First-principles data

cassiterite (SnO2) by DFT-PBE -> cell volume per atom 13 Å³ per atom; vs observed: volume = 11.92 Å³/atom (diffraction)
CaV4O8 (R-3m, #166) by DFT-PBEsol -> cell volume per atom 12 Å³ per atom
Ta2O5 (I4/mmm), at 10 GPa by DFT-PBE -> cell volume per atom 18 Å³ per atom; vs observed: Ta2O5 (Pmmm) at ambient pressure: volume = 12.73 Å³/atom (diffraction)
BaSrRuO4 (I4mm, #107), -1% biaxial strain in the (001) plane by DFT-PBE -> cell volume per atom 15 Å³ per atom
Ge2SSe (Amm2, #38) by rev-vdW-DF2 -> cell volume per atom 22 Å³ per atom
GaAl2As3 (Imm2) by DFT-PBEsol -> cell volume per atom 23 Å³ per atom
Sn (Pm-3m) by PET-MAD-S 1.6 (machine-learned potential) -> cell volume per atom 29 Å³ per atom; vs observed: Sn (I41/amd): volume = 27.06 Å³/atom (298 K, diffraction)
Co2Ni (Cm, #8), +2% uniaxial strain along [001] by EAM (force field) -> cell volume per atom 11 Å³ per atom
Ca3SbN (Pm-3m), -1% uniaxial strain along [110] by PW91 -> cell volume per atom 23 Å³ per atom; vs observed: unstrained Ca3SbN (Pm-3m): volume = 22.87 Å³/atom (diffraction)
LiScN2Br2 (P21/c) by DFT-PBE -> cell volume per atom 24 Å³ per atom
InSbS4 (Cmmm, #65), at 2 GPa by PET-OMAD-S (machine-learned potential) -> cell volume per atom 23 Å³ per atom
Mg3CdHgSSe4 (Pm, #6), +1.2% biaxial strain in the (001) plane by DFT-PBEsol -> cell volume per atom 27 Å³ per atom
NbMo (Cmmm, #65) by DFT-r2SCAN -> cell volume per atom 17 Å³ per atom
Zn8S5Se3 (P3m1, #156), +1% biaxial strain in the (0001) plane by DFT-PBEsol -> cell volume per atom 21 Å³ per atom
Ag2GaBC2 (P-6m2) by DFT-PBEsol -> cell volume per atom 12 Å³ per atom
AuZn (P63/mmc) by PET-OMat-S (machine-learned potential) -> cell volume per atom 19 Å³ per atom; vs observed: AuZn (Pm-3m): volume = 15.58 Å³/atom (diffraction)
Si5C (I-4m2, #119) by GFN1-xTB (tight binding) -> cell volume per atom 18 Å³ per atom
Sr2Pb2ZrSnTi2O12 (I4mm), -3% biaxial strain in the (110) plane by CHGNet 0.3.0 (machine-learned potential) -> cell volume per atom 13 Å³ per atom
W2CO (P-6m2), at 15 GPa by DFT-PBE -> cell volume per atom 10 Å³ per atom
Sn5Ge3 (Cm), Cm order with 50% unlike pairs by DFT-PBEsol -> cell volume per atom 30 Å³ per atom
ZnTe (P6222) by SCAN -> cell volume per atom 25 Å³ per atom; vs observed: ZnTe (F-43m): volume = 28.08 Å³/atom (diffraction)
In2AlP3 (P3m1) by DFT-PBEsol -> cell volume per atom 24 Å³ per atom
WMo2Si6 (C222, #21), +2% biaxial strain in the (010) plane by PET-OMat-S (machine-learned potential) -> cell volume per atom 14 Å³ per atom
Al2Ir (P4/mmm, #123) by DFT-r2SCAN -> cell volume per atom 17 Å³ per atom